## tetragonal Fe$_2$MnNi$_9$ in #123
RPBE results
theoretical E$_g$: 0.0 eV

## hcp Ni in P63/mmc
ADP (force field) results
remark: without LO-TO splitting
ω$_{max}$(Γ): 325 cm^-1

## YTe2I2, sheet
GGA-PBEsol results
ionisation energy: 5.6 eV

## BaPt5 in P6/mmm, -1.5% biaxial strain in the (0001) plane
LAK results
volume per atom: 20 Å3/atom

## rock-salt NPa
GGA-PBEsol results
incompressibility: 241 GPa

## tetragonal CuIn$_5$Se$_8$ in #111, -1% biaxial strain in the (001) plane
GGA-PBEsol results
remark: doubtful: the gap is so narrow that the bands may be crossed or inverted
theoretical lowest direct band-gap energy E$_{dir}$: 0.127 eV
observed: CuIn5Se8 (P-42m): band gap = 1.32 eV (film)

## Hg2Zn2SeTe3 in Pm, -2% biaxial strain in the (001) plane
PET-OMAD-S (machine-learned potential) results
volume per atom: 29 Å3/atom

## cubic K$_2$O$_6$SbV in #225, at 9 GPa
GGA-PBE results
unit-cell parameter a: 7.730 angstrom
crystallographic density D$_x$: 4.988 g/cc
average nearest-neighbor distance: 2.061 angstrom
mean distance between the vanadium site and the 6 closest atoms: 1.879 angstrom

## tetragonal Co$_2$Cu$_7$Fe$_3$ in #115, on the lattice of Fe3Co2Ni7
RPBE results
net magnetic moment μ: 0.9 μ_B/atom

## B2 AlRh
TPSS results
remark: doubtful: the average over energy may be far from the value at the Fermi level itself, and can even change the other way
D(E) averaged from about 0.2 eV below to about 0.2 eV above E$_F$: 0.263 states/eV per atom

## NaLuTi2O6 in Amm2
PBEsol+U results
m$_h$* (harmonic average over directions): 1.471 m_e

## Cu4In in P-6m2
PET-OMat-S (machine-learned potential) results
E$_{form}$: 0.2 eV atom⁻¹